When Mn6OF11 (Amm2) is calculated with DFT (r2SCAN), the net spin moment is 1.06 μ_B/atom.
Experiment gives unstrained MgSiN2 (wurtzite-derived orthorhombic, Pna21) a highest zone-centre phonon of 1026 cm⁻¹ (powder, Raman). We ran PET-OMAD-S+D3(BJ) (machine-learned potential) on chalcopyrite MgSiN2 (I-42d) (+3% uniaxial strain along [110], other dimensions held) (remark: without LO-TO splitting) and found that its highest-frequency Γ mode without LO–TO splitting is 848 cm^-1.